DFT results

| Formula | Space group | Case | experiment | Theory | Result |
|---|---|---|---|---|---|
| Al$_{2}$AsGaP$_{2}$ | P3m1, trigonal | at 1.5 GPa | - | r2SCAN | unit-cell edge length a 3.892 Å; cell length c 9.526 Å; density ρ 3.463 g/cm^3; average nearest-neighbor distance 2.367 Å; shortest P nearest-neighbour distance 2.354 Å; maximum first-shell bond length around phosphorus 2.372 Å |
| Hf$_{4}$PdPt | P4/mmm, tetragonal | +1.2% uniaxial strain along [001] | - | r2SCAN | unit-cell edge length a 3.275 Å; cell length c 10.82 Å; density ρ 14.53 g/cm^3; average nearest-neighbor distance 2.875 Å; shortest Pd nearest-neighbour distance 2.884 Å; maximum first-shell bond length around palladium 2.884 Å |
| MgZnSSe | R3m | at 1.5 GPa | - | r2SCAN | unit-cell edge length a 3.970 Å; cell length c 39.08 Å; density ρ 3.748 g/cm^3; average nearest-neighbor distance 2.399 Å; shortest Zn nearest-neighbour distance 2.322 Å; maximum first-shell bond length around zinc 2.439 Å |
| Al$_{4}$CuInO$_{8}$ | F$\bar{4}$3m, cubic | - | - | r2SCAN | unit-cell edge length a 8.219 Å; density ρ 4.956 g/cm^3; average nearest-neighbor distance 1.930 Å; mean nearest-neighbour (NN) distance of aluminum for a coordination number of 6 1.924 Å |
| TaTiW$_{6}$ | Amm2, orthorhombic | - | - | r2SCAN | unit-cell edge length a 4.486 Å; cell parameter along the b axis 6.373 Å; cell length c 8.983 Å; density ρ 17.22 g/cm^3; average nearest-neighbor distance 2.743 Å |
| AgBr$_{8}$CuGa$_{2}$ | C2, monoclinic | at 3 GPa | - | r2SCAN | unit-cell edge length a 7.725 Å; cell length c 7.834 Å; density ρ 4.923 g/cm^3; average nearest-neighbor distance 2.362 Å; shortest Ag nearest-neighbour distance 2.598 Å; maximum first-shell bond length around silver 2.626 Å |
| Br$_{3}$Ca$_{3}$P | Pm$\bar{3}$m, cubic | - | - | r2SCAN | unit-cell edge length a 5.865 Å; density ρ 3.218 g/cm^3; average nearest-neighbor distance 2.933 Å; shortest Ca nearest-neighbour distance 2.933 Å; maximum first-shell bond length around calcium 2.933 Å |
| Ag$_{3}$AuS$_{2}$ | R32, rhombohedral | - | Ag3AuS2 (uytenbogaardtite, R-3c): density 8.45 g/cm³ (calculated from cell, X-ray) | r2SCAN | unit-cell edge length a 7.599 Å; cell length c 8.552 Å; density ρ 6.810 g/cm^3; average nearest-neighbor distance 2.351 Å |
| MoS$_{3}$TeTi | P3m1, trigonal | at 4 GPa | - | r²SCAN+D3(BJ) | unit-cell edge length a 3.223 Å; cell length c 12.42 Å; density ρ 5.464 g/cm^3; average nearest-neighbor distance 2.456 Å; mean bond length between the Ti site and its 3 nearest neighbours 2.337 Å |
| IrN$_{2}$ | P2$_{1}$/c, monoclinic | -2.4% biaxial strain in the (010) plane | - | HSE06 | unit-cell edge length a 4.687 Å; cell parameter along the b axis 4.907 Å; cell length c 4.726 Å; density ρ 14.15 g/cm^3; average nearest-neighbor distance 1.601 Å; shortest N nearest-neighbour distance 1.403 Å |
| S$_{4}$Te$_{2}$Zr$_{3}$ | P$\bar{3}$m1, trigonal | - | - | r²SCAN+rVV10 | unit-cell edge length a 3.768 Å; cell length c 18.65 Å; density ρ 4.757 g/cm^3; average nearest-neighbor distance 2.640 Å; shortest Te nearest-neighbour distance 2.907 Å; maximum first-shell bond length around tellurium 2.907 Å |
| InPS$_{3}$Se | P1, triclinic | +3% uniaxial strain along [001] | - | r2SCAN | unit-cell edge length a 5.758 Å; cell parameter along the b axis 5.859 Å; cell length c 6.284 Å; density ρ 3.372 g/cm^3; average nearest-neighbor distance 2.154 Å; shortest S nearest-neighbour distance 2.047 Å |
| F$_{3}$KLi$_{2}$ | Immm, orthorhombic | - | - | HSE06 | unit-cell edge length a 3.473 Å; cell parameter along the b axis 4.053 Å; cell length c 9.919 Å; density ρ 2.616 g/cm^3; average nearest-neighbor distance 2.038 Å; shortest K nearest-neighbour distance 2.669 Å |
| HfPt$_{3}$S$_{8}$ | P$\bar{3}$m1, trigonal | - | - | r²SCAN+D3(BJ) | unit-cell edge length a 3.566 Å; cell length c 21.23 Å; density ρ 7.245 g/cm^3; average nearest-neighbor distance 2.424 Å; shortest Pt nearest-neighbour distance 2.388 Å; maximum first-shell bond length around platinum 2.394 Å |
| α-F$_{2}$Kr | I4/mmm, tetragonal | - | a = 4.179, c = 6.489 Å (single crystal, 148 K, single-crystal X-ray diffraction); F2Kr (solid): density 3.2 g/cm³ | HSE06+D3 | unit-cell edge length a 4.270 Å; cell length c 6.584 Å; density ρ 3.369 g/cm^3; average nearest-neighbor distance 1.878 Å; shortest Kr nearest-neighbour distance 1.878 Å; maximum first-shell bond length around krypton 1.878 Å |
| SrMoF6 | C2/m | -0.75% biaxial strain in the (100) plane | - | PBEsol | unit-cell edge length a 7.002 Å; cell parameter along the b axis 6.519 Å; cell length c 5.413 Å; density ρ 4.256 g/cm^3; average nearest-neighbor distance 2.011 Å; shortest F nearest-neighbour distance 1.927 Å |